Simulation summary

* PbI2 [Fm-3m]: r2SCAN+rVV10 crystallographic density Dx 6.31 g/cc, cohesive energy Ec 2.62 eV per atom; vs measured: PbI2 (P-3m1): cohesive energy 1.97 eV per atom; PbI2 (hexagonal, P-3m1): density 6160 kg/m³ (298 K)
* Y2MgS4 [Cmc21]: r2SCAN magnetization M 0.00 μ_B/atom
* Cs3TaS4 [Pnma]: the Bethe-Salpeter equation (on r2SCAN's bands) Eb^BSE (lowest singlet exciton) 1.546 eV, energy offset ΔE of the lowest optically bright exciton from the lowest singlet state 247 meV, splitting between the lowest singlet and the first non-dark singlet 247 meV, total oscillator strength of the first bright excitonic transition 0.27 per nm³, lowest bright exciton oscillator strength for optimally polarised light 0.8 per nm³, singlet–triplet energy gap ΔEST 280.4 meV
* LiBaSb [F-43m]: r2SCAN volume 38.6 Å³ per atom; vs measured: LiBaSb (P63/mmc): volume 31.22 Å³/atom (293 K, diffraction)
* MgZnS2 [P-4m2]: HSE06 computed minimum direct energy gap 3.76 eV, crystallographic density Dx 2.99 g/cc, ΔE vs. competing phases 22 meV/atom
* FeCrWO6 [P-421m]: PBE+U maximum atomic magnetic moment μ_max 3.89 μ_B, saturation magnetic polarisation Js 0.00 T, E(lowest non-FM order) − E(FM) -71 meV per magnetic atom
* LiZnAs (lithium zinc arsenide) [P63mc]: HSE06 computed minimum direct energy gap 1.45 eV; vs measured: LiZnAs (F-43m): band gap 1.5 eV (direct)
* Sr2(SeO3)(SeO4) [P-1]: r2SCANh magnetization M 0.00 μ_B/atom
* O (oxygen) [R-3]: r2SCAN+D4 crystallographic density Dx 2.15 g/cc, ΔE vs. competing phases 623 meV/atom; vs measured: O2 (solid, Pm-3n): density 1.359 g/cm³ (54.36 K, solid at melting point)
* LaCoO3 (lanthanum cobaltite) [Pm-3m]: r2SCAN+U maximum atomic magnetic moment μ_max 1.97 μ_B, spin polarization ratio at the Fermi energy (absolute value) 100 %
* NaFeIO6 [P312]: r2SCAN (remark: the magnetic order is undecided) magnetization M 0.22 μ_B/atom
* ThZr2I6 [P63/mcm]: HSE06 computed minimum direct energy gap 1.19 eV